Calculated properties

formula  space group  system  functional  remark  result  measured
Co1 Mg4  I4/m, no. 87  -  PBEsol  -  formation energy 0.07 eV per atom  -
Bi1 O6 Sr2 Ta1  Fm-3m, no. 225  -  HSE06  -  crystal density 7.160 g/cm3; average nearest-neighbour interatomic distance 2.209 Å; lattice constant a 8.496 Å; average of the 6 shortest interatomic distances from the Bi site 2.277 Å  -
Ba1 Bi1 Ca1 O6 Ta1  Cm, no. 8  -  r2SCAN+rVV10  -  average electron effective mass 0.75 m_e  -
Al1 F5 K1 Rb1  Pmmm, no. 47  applied [010]–[100] shear of +4.5%  WC  -  calculated direct band gap 6.628 eV  -
Co2 Ni1 P6 Si3  C2, no. 5  biaxial ε∥ = +1.2%, (010) plane  SevenNet-0 (machine-learned potential)  doubtful: it relaxed to a cell whose proportions differ from the given one's by over 8%  E_strained − E_unstrained 1.929 meV per atom; mean in-plane stress (negative in compression) 1.635 GPa  -
Co3 Hf1 Zn2  P4/mmm, no. 123  -  HSEsol  doubtful: the cell isn't fully relaxed  net magnetic moment μ 0.70 μB per atom  -
KPS  P21/m  -  HSE06  -  average electron effective mass 0.40 m_e  -
Cl1 Li1 Se1 Zn1  R3m, no. 160  -  TASK  -  average electron effective mass 0.24 m_e  -
Ti2 W1  I4/mmm, no. 139  -  r²SCAN  -  crystal density 9.323 g/cm3; average nearest-neighbour interatomic distance 2.711 Å; lattice constant a 3.227 Å; c-axis lattice parameter 9.565 Å; average of the 14 shortest interatomic distances from the Ti site 2.983 Å  -
Co3 Si1  P6_3/mmc, no. 194  -  r²SCAN  without LO-TO splitting  maximum zone-center phonon frequency (no LO-TO splitting) 373 cm^-1  -
Al4 In3 P7  R3m, no. 160  -  vdW-DF-C09  -  calculated energy gap 1.26 eV  -
Ag1 Au2 Ga1  P4/mmm, no. 123  constrained to the Pd2AgGa lattice  LDA  -  average DOS within approximately ±0.2 eV of the Fermi level 0.254 states/eV per atom; Fermi-surface average of vF 10.69 10⁵ m/s  -
rock-salt baria  Fm-3m, no. 225  under 8 GPa  TPSS  -  mean atomic volume 19.5 Å3/atom  -
ordered CsK0.5Rb0.5O2Cl  Cm, no. 8  -  HSEsol+SOC  -  mean atomic volume 27.4 Å3/atom  -
TiPt2Al  Fm-3m  -  AM05  -  average DOS within approximately ±0.2 eV of the Fermi level 0.836 states/eV per atom; Fermi-surface average of vF 3.948 10⁵ m/s  -
Y2C electride  R-3m  +1.6% biaxial strain in the (0001) plane  HSE12s  -  mean atomic volume 23.7 Å3/atom  unstrained Y2C (R-3m): volume = 22.71 Å³/atom (diffraction)
half-Heusler CuMgBi  F-43m, no. 216  under 3 GPa  PET-OMAD-S (machine-learned potential)  -  softest optical mode frequency at q = 0 (negative if unstable) 153.6 cm^-1  -
AuPS2  Pm  -1% biaxial strain in the (100) plane  vdW-DF2  -  mean atomic volume 24.9 Å3/atom  -
Ag2 Cd1 Sc3  P4/mmm, no. 123  -  HSE06  -  calculated energy gap 0.00 eV  -
Pb1 S1 Se1 Sn1  R3m, no. 160  biaxial ε∥ = -1%, (0001) plane  SevenNet-0 (machine-learned potential)  -  mean atomic volume 27.5 Å3/atom  -
distrontium stannate (Sr2SnO4)  Pbam, no. 55  constrained to the Ca2SnO4 lattice  r²SCAN  -  calculated energy gap 3.56 eV  unstrained Sr2SnO4 (Cmce): optical gap = 4.6 eV (roughly, at an unstated temperature, by optical absorption)
ordered YSc0.5In0.5N2  Pmmm, no. 47  under 10 GPa  HSE06  -  calculated energy gap 1.77 eV  -
Al2 Ba1 O9 Sr2 Zr1  P-3m1, no. 164  biaxial ε∥ = +1%, (0001) plane  PBEsol  -  softest optical mode frequency at q = 0 (negative if unstable) 103.9 cm^-1  -
O8 Si2 Ta1 Y1  I-4, no. 82  -  PET-OMAD-S (machine-learned potential)  without LO-TO splitting  maximum zone-center phonon frequency (no LO-TO splitting) 859 cm^-1  -